Simulation summary

- FeGe2 (space group P4/mmm), spins ferromagnetic: DFT-PBEsol incompressibility 141 GPa
- GaZn3Au4Ba2 (space group P-4m2): MACE-MPA-0 (machine-learned potential) incompressibility 51 GPa
- Ba5Sb2OSe (space group P4/mmm): DFT-PBEsol incompressibility 38 GPa
- C8H6Se2 (space group P21/c): rVV10 incompressibility 13 GPa
- YPdAl5 (space group P4/mmm): DFT-HSE06 incompressibility 95 GPa
- ZnCdMg2Te4 (space group C2): PET-OMat-S+D3(BJ) (machine-learned potential) incompressibility 40 GPa
- Sn2GeSSe5 (space group P3m1): r2SCAN+rVV10 incompressibility 34 GPa
- Re2Ca3O7 (space group I4/mmm): DFT-PBEsol incompressibility 188 GPa
- Np2Te5 (space group P42/nmc): PET-OMat-S (machine-learned potential) incompressibility 56 GPa
- W6Mo (space group C2/m): MACE-MPA-0 (machine-learned potential) incompressibility 359 GPa
- PbAs2S4 (space group R-3m): rev-vdW-DF2 incompressibility 43 GPa
- Al4CuNiIr2 (space group Amm2): DFT-r2SCAN incompressibility 198 GPa
- Al5Rh2Mo (space group Cm): PET-OMAD-S (machine-learned potential) incompressibility 154 GPa
- Ta2TiScO8 (space group P2): SevenNet-l3i5 (machine-learned potential) incompressibility 173 GPa
- Zr3SiAs (space group Cmcm): DFT-PBEsol incompressibility 123 GPa
- MgSe (space group P63/mmc): r2SCAN+rVV10 incompressibility 55 GPa; vs measured: MgSe (Fm-3m): bulk modulus = 62.8 GPa (powder, energy-dispersive X-ray diffraction under pressure)